According to HSE06, ferroelectric LiTaO<sub>3</sub> has a calculated bandgap of 5.41 eV. Experimentally, LiTaO3 (R3c) has a band gap of 4.53 eV (powder, diffuse reflectance).